Simulation summary

| compound | space group | system | experiment | functional | remark | result |
|---|---|---|---|---|---|---|
| PbS₂ | I4/mcm | P_S, 1 in 16 | - | PET-OMAD-S (machine-learned potential) | - | substitution energy 0.70 eV |
| MgSiAs₂ | - | film, in (11-20) orientation,, about 10 Å thick (on the ordered crystal's own axes), with P for the outermost As | - | GGA-PBEsol | - | electron affinity 4.31 eV |
| TaScO₄(1 0 0) surface | I-4m2 | 5.9 Å film | - | HSE06 | - | theoretical smallest valence-to-conduction band gap at the same k-point 3.738 eV |
| Al₄SrO₇ | C2/c | neutral V_Al (site 2 of 2), 24-atom cell | Al4SrO7 (C2/c): optical gap = 5.11 eV (powder, doped with 15% Dy3+, combustion synthesis, UV absorption) | GGA-PBEsol | - | theoretical largest gap near E_F 3.502 eV; theoretical ε(lowest unoccupied) − ε(highest occupied) 0.107 eV |
| MoWS₂Te₂ | P-6m2 | - | - | rev-vdW-DF2 | doubtful | elastic tensor component C44 20.61 GPa; polycrystalline Poisson's ratio ν (Hill average) 0.302 |
| ZnCdTe₂(11-20) surface | R3m | 6.8 Å film | - | PBE+D3(BJ) | - | electron affinity 3.36 eV |
| SiC | P63/mmc | (10-10) surface, 5.0 Å film | - | GGA-PBEsol | - | DOS within ~0.2 eV of E_F 0.174 states/eV per atom |
| Pt₃S₃Te₂Se | - | two-dimensional (2D) nanosheet | - | GGA-PBE | doubtful | valence band maximum below the vacuum level 4.98 eV |
| NbS₂ | - | two-dimensional (2D) nanosheet | - | GGA-PBEsol | doubtful | DOS within ~0.4 eV of E_F 0.664 states/eV per atom |
| SnMg₂O₄(0 1 0) surface | Pbam | 14.7 Å film | - | GGA-PBE | - | theoretical band gap 3.08 eV |
| In₃AlAsSb₃ | R3m | - | - | PET-OMat-S (machine-learned potential) | - | shear modulus (VRH average) 21.81 GPa; aggregate Young's modulus Y (VRH) 55.80 GPa; maximum phonon frequency at Γ (simulation cell) 289.1 1/cm; excess enthalpy over a mechanical mixture of P-43m In₄AsSb₃ and P-43m Al₄AsSb₃ 7.918 meV per atom; polycrystalline Poisson's ratio ν (Hill average) 0.279; H_V (empirical estimate) 3.294 GPa |
| alpha-Al | - | - | - | GGA-PBE | - | DOS within ~0.4 eV of E_F 0.395 states/eV per atom |
| Hf3ZrS4Se4 | P3m1 | sheet, 1 layer | - | LDA | - | valence band maximum below the vacuum level 5.91 eV |
| IrRuO₄(0 1 0) surface | Cmmm | 9.5 Å film | - | r²SCAN | - | surface energy 1.59 J m-2 |
| MnFeNi2 | I-4m2 | (100) surface, 7.0 Å film | - | GGA-PBEsol | not the ground state | mean distance to the closest neighbouring atom 2.422 angstrom; height difference between the highest and lowest nuclei in the film 5.495 angstrom; smallest interatomic separation 2.378 angstrom |
| AlIn₅As₂P₄ | Pmm2 | - | - | GGA-PBEsol | - | formation energy from the elements -0.25 eV atom⁻¹ |
| Sc2AlN3 | P-3m1 | (10-10) surface, 10.8 Å film | - | LDA | doubtful: it includes the strain energy of another functional's geometry | surface energy 3.47 J m-2 |
| C1b PtMnSb | - | - | a = 6.21 Å (diffraction) | GGA-PBE | - | a-axis lattice constant 6.230 angstrom |
| MnSb₂Se₄ | P-1 | neutral V_Se (site 4 of 4), 28-atom cell | - | optB86b-vdW | not the ground state | DOS within ~0.4 eV of E_F 0.208 states/eV per atom; total spin magnetic moment of the cell 19.72 μ_B; maximum site-projected spin moment 4.208 μ_B |
| Al₂NiRu | Fm-3m | Mn_Ni, 1 in 8 | - | MS2 | doubtful: it includes the strain energy of another functional's geometry | substitution energy 0.60 eV |
| Al₂GaPAs₂(0 1 0) surface | Imm2 | 18.0 Å film | - | HSE06@PBE | - | electron affinity 3.98 eV |
| SnNbS₃Se | Cm | two-dimensional (2D) nanosheet, 2 layers | - | r2SCAN+D3(BJ) | - | work function Φ 5.62 eV |
| Cs2CaZnBr6 | Fm-3m | (110) surface, 11.8 Å film | - | PET-OMat-S (machine-learned potential) | - | surface energy 0.18 J m-2 |
| α-LaC₂(0 0 1) surface | - | 19.6 Å film | - | PET-OMat-S (machine-learned potential) | - | surface energy 0.88 J m-2 |
| AuSb2 | Pa-3 | - | - | GGA-PBE | - | DOS within ~0.4 eV of E_F 0.430 states/eV per atom |
| AlGa₂PSb₂ | P3m1 | neutral V_Sb (next to 3 Al and 1 Ga), 24-atom cell, from the pure elements | - | PET-OMat-S (machine-learned potential) | - | formation energy 2.70 eV |
| TaSi₄C₅ | P3m1 | As_C (site 5 of 5), 1 in 20 | - | GGA-PBEsol | - | a-axis lattice constant 3.161 angstrom; unit-cell parameter c 13.26 angstrom; average bond length at the dopant site (4 nearest neighbors) 2.233 angstrom; lattice volume change on a per-atom basis 3.276 % |
| WS2 | - | sheet | - | optB88-vdW | - | electron affinity 3.92 eV |
| zircon-type LuVO4 | I41/amd | (110) surface, 4.9 Å film | - | GGA-PBEsol | - | surface energy 0.84 J m-2 |
| Pb₃BaS₄O₁₂ | Pm | - | - | SevenNet-l3i5 (machine-learned potential) | - | formation energy from the elements -1.53 eV atom⁻¹ |
| MoTaS₄ | P-6m2 | As_S (next to 3 Ta), 1 in 16 | - | LDA | - | DOS within ~0.4 eV of E_F 0.374 states/eV per atom |
| TiZrC₂ | R-3m | W_Ti, 25% W | - | r²SCAN | - | DOS within ~0.4 eV of E_F 0.235 states/eV per atom |